DFT results

formula & space group & case & observed & theory & remark & result \\
\hline
Pb3Yb & Pm-3m & - & a = 4.867 Å (diffraction) & DFT (r2SCAN) & - & lattice constant a 4.868 Å; density 11.44 g/cm³; mean distance to the nearest neighbour 3.442 Å; shortest distance between two atoms 3.442 Å \\
MnSe(10-10) surface & P6_3mc & slab thickness = 7.2 Å & - & hybrid DFT (HSE06) & not the ground state & surface energy 0.4 J/m2 \\
MnCd4S4Se(100) surface & I-4 & slab thickness = 9.2 Å & - & DFT (r2SCAN) & - & largest spin moment on one atom 4.282 μB \\
palmierite-type V2Sr3O8 & - & Ce_{V}, site fraction 1/4 & - & hybrid DFT (HSE06) & - & calculated gap between filled and empty levels 0.000 eV \\